- Ta2SiC [P4/mmm]: MACE-MPA-0 (machine-learned potential) volume 13.7 Å³ per atom
- Co2NiRuSi8 [I4/mmm]: GFN1-xTB (tight binding) volume 14.7 Å³ per atom
- Pd6Si2Ge [P-6]: PET-OMat-S (machine-learned potential) volume 14.7 Å³ per atom
- Ba2CaMoO6 [Fm-3m]: r2SCAN volume 14.8 Å³ per atom; vs measured: volume = 14.71 Å³/atom (diffraction)
- MgHgSe2 [P-4m2]: PBEsol volume 27.5 Å³ per atom
- TaNbGa6 [Cmme]: PBE volume 16.1 Å³ per atom
- YNi5 [P6/mmm]: SevenNet-l3i5 (machine-learned potential) volume 13.6 Å³ per atom; vs measured: volume = 13.65 Å³/atom (diffraction)
- PbSnSe2 [P4/nmm]: PBE volume 28.8 Å³ per atom
- Pb2SSe [R-3m]: PBEsol volume 27.6 Å³ per atom
- t-hafnia: SevenNet-l3i5 (machine-learned potential) volume 11.3 Å³ per atom; vs measured: HfO2 (P21/c): volume = 11.53 Å³/atom (diffraction)
- ZrSi2O6 [C222]: r2SCAN volume 17.0 Å³ per atom
- zinc-blende cuprous chloride [F-43m]: PBE volume 20.1 Å³ per atom; vs measured: volume = 19.90 Å³/atom (diffraction)
- AuAsO4 [C2/c]: MACE-MPA-0+D3(BJ) (machine-learned potential) volume 15.8 Å³ per atom
- SnSSe [Cm]: PET-OMat-S+D3(BJ) (machine-learned potential) volume 24.3 Å³ per atom
- RuSi2 [Fm-3m]: PBEsol volume 14.9 Å³ per atom
- beta-tridymite silicon dioxide [P6_3/mmc]: r2SCAN+D3(BJ) volume 16.8 Å³ per atom; vs measured: volume = 15.23 Å³/atom (diffraction)
- Zr3Si3N8 [R-3m]: PBE volume 11.2 Å³ per atom
- TiAl2N3 [Pmmn]: PET-OMAD-S (machine-learned potential) volume 8.7 Å³ per atom
- HfTaO4 [P4/mmm]: PBEsol volume 10.3 Å³ per atom
- HfZr3Si4S4 [I4mm]: RPBE volume 17.4 Å³ per atom
- NaCl-type yttrium monoselenide: PBEsol volume 22.9 Å³ per atom; vs measured: volume = 23.76 Å³/atom (diffraction)
- β-brass (CuZn) [Pm-3m]: PBE volume 13.1 Å³ per atom; vs measured: volume = 12.77 Å³/atom (diffraction)
- Cd2SSe [P3m1]: PBEsol volume 26.5 Å³ per atom
- SnPb3 [P3m1]: LAK volume 44.2 Å³ per atom